Simulation summary

Experiment gives MgTiO3 (R-3) a bulk modulus of 161 GPa (single crystal, high-pressure single-crystal X-ray diffraction). MgTiO₃ (Imma) was studied in CHGNet 0.3.0 (machine-learned potential), where its compression modulus equals 183 GPa.
Within DFT-HSE06, 3R-CuInO₂ (uniaxially strained by -3% along [0001], zero transverse strain) is found to have a calculated E_gap of 1.8 eV.
L10 PdZn (P4/mmm) (+2% uniaxial strain along [100], other dimensions held) was studied in MACE-MPA-0 (machine-learned potential), where its frequency of the lowest Γ-point optical mode (negative values denote imaginary frequencies) equals 139.3 cm⁻¹.
Experiment gives unstrained InN (P63mc) a band gap of 0.68 eV (300 K, direct). Within DFT-PBEsol, w-InN (uniaxial strain ∥ [11̄00]: +1.5%) is found to have a calculated E_gap of 0.0 eV.
Within DFT-PBE, PbSO₃ (P2₁/m) is found to have a calculated E_gap of 3.3 eV.
Measurements on ZnO (P63mc) find a formation enthalpy of -348 kJ/mol (hexagonal, 293 K). wurtzite ZnO (P6₃mc) was studied in RPBE, where its ΔE_f equals -1.3 eV/atom.
Within DFT-PBE, Si₂As₂O (Cmc2₁) is found to have an average volume per atom of 21 Å³/atom.
Within LAK, Co₂PtNi (Pmmm) is found to have a magnetic moment per atom of 1.3 μB per atom.
Within SevenNet-l3i5 (machine-learned potential), WNbCrN3 (R32) is found to have an average volume per atom of 10 Å³/atom.
ordered CaZr₀.₅Ti₀.₅O₃ (Amm2) was studied in SevenNet-l3i5+D3(BJ) (machine-learned potential), where its frequency of the lowest Γ-point optical mode (negative values denote imaginary frequencies) equals -64.69 cm⁻¹.
Within DFT-PBEsol, ScCu₂GaO₄ (P3̄m1) is found to have an electron effective mass of 0.47 mₑ.
Within DFT (LDA), CaLaC₁₂ (P4/mmm) (remark: doubtful: it includes the strain energy of another functional's geometry) is found to have a ΔE_f of 1.6 eV/atom.
Within DFT-PBEsol, a two-dimensional (2D) nanosheet of NbS₂Br₂ is found to have an average in-plane Young's modulus of the sheet of 47.36 N/m.
In3GaSb3As (Amm2) was studied in PET-OMAD-S (machine-learned potential), where its compression modulus equals 44 GPa.
Within rSCAN, TaSi₂C₃ (P3m1) is found to have a DOS near E_F (about ±0.4 eV) of 0.190 states/eV per atom.
Within DFT-PBE, a two-dimensional (2D) nanosheet of ordered Sn₀.₅Ge₀.₅Bi₂Te₄ is found to have a direction-averaged hole mass m_h (harmonic mean) of 0.669 mₑ.